First-principles data

formula & symmetry & case & measured & theory & remark & result \\
\hline
indium sulfide & R$\bar{3}$c & [11$\bar{2}$0] axis strained by +1%, remaining dimensions unchanged & unstrained In2S3 (β, I41/amd): smallest direct gap 2.03 eV (300 K, optical) & AM05 & - & calculated minimum vertical band gap 0.525 eV \\
Ca5MgTe5S & Cm & - & - & AM05 & - & calculated minimum vertical band gap 2.131 eV \\
LiAgNaTaTe4 & P222 & - & - & GGA-PBEsol & - & calculated minimum vertical band gap 1.574 eV \\
Sr$_3$CaSe$_4$ & Pm$\bar{3}$m & - & - & HSE06@PBE & - & calculated minimum vertical band gap 3.092 eV \\
CuHg$_2$GaSe$_3$S & Cm & - & - & HSE & - & calculated minimum vertical band gap 0.572 eV \\
Pb2ZnO2Cl2 & C2/m & - & - & DD-RSH-CAM & - & calculated minimum vertical band gap 4.292 eV \\
In$_7$GaTe$_3$Se$_5$ & P3m1 & at 4.5 GPa & - & PBEsol0 & - & calculated minimum vertical band gap 1.313 eV \\
tungsten trioxide & P2$_1$/c & - & WO3 (monoclinic, P21/c): band gap 2.8 eV & HSE06@PBE & - & calculated minimum vertical band gap 3.375 eV \\
C$_{10}$H$_8$I$_2$N$_2$Ni & C2/c & at the lattice parameters of C$_{10}$H$_8$I$_2$N$_2$Pt & - & HSE & - & calculated minimum vertical band gap 2.346 eV; hole eff. mass (directional harmonic avg.) 2.720 m_e \\
Na3SeH & Pm-3m & - & - & HSE12 & - & calculated minimum vertical band gap 4.328 eV \\
RbLaSe$_2$ & R$\bar{3}$m & - & - & evGW@r2SCAN & - & calculated minimum vertical band gap 4.407 eV \\
Al4NPAs2 & P3m1 & at 2 GPa & - & HSE & - & calculated minimum vertical band gap 0.605 eV \\
rock-salt magnesium telluride & - & +0.5% [001] uniaxial strain & unstrained MgTe (F-43m): band gap 3.67 eV (2 K) & M11 & - & calculated minimum vertical band gap 7.765 eV; median energy of optical transitions 10.36 eV \\
Y4H11F & Cm & on the lattice of La4H11F & - & AM05 & doubtful: a control may not isolate what it is meant to, or may not be quite as described & calculated minimum vertical band gap 1.224 eV \\
RbKCdO$_2$ & I4mm & biaxial ε$_∥$ = -3%, (001) plane & - & revTPSS & - & calculated minimum vertical band gap 1.734 eV \\
NaHg2GaS4 & I-42m & - & - & vdW-DF3-opt2 & - & calculated minimum vertical band gap 0.650 eV \\
SnGeSSe$_3$ & P2$_1$/m & - & - & B1WC & - & calculated minimum vertical band gap 1.128 eV \\
C8H12S4 & P-1 & at 0.5 GPa & - & DD-RSH-CAM & - & calculated minimum vertical band gap 4.272 eV \\
Sc$_4$N$_2$Se$_3$ & C2/m & - & - & HSE & - & calculated minimum vertical band gap 2.381 eV \\
Mg2ZnBN3 & P63/mmc & -0.75% biaxial strain in the (0001) plane & - & HSE & - & calculated minimum vertical band gap 2.136 eV; hole eff. mass (directional harmonic avg.) 0.512 m_e; total energy per atom referenced to zero strain 1.071 meV atom⁻¹; mean in-plane stress (negative in compression) -1.980 GPa \\
Pb$_2$Hg$_2$SSe$_3$ & P3m1 & - & - & HSE12 & - & calculated minimum vertical band gap 1.333 eV \\
carbon disulfide & Cmce & at 1 GPa & - & GW (G₀W₀@r2SCAN) & - & calculated minimum vertical band gap 5.418 eV \\
BaSc$_2$Se$_4$O$_{12}$ & P$\bar{1}$ & - & - & GGA-PBEsol & - & calculated minimum vertical band gap 4.052 eV \\
In4Ga3AlAs8 & P-4m2 & - & - & HSE & - & calculated minimum vertical band gap 0.855 eV; median energy of optical transitions 4.551 eV \\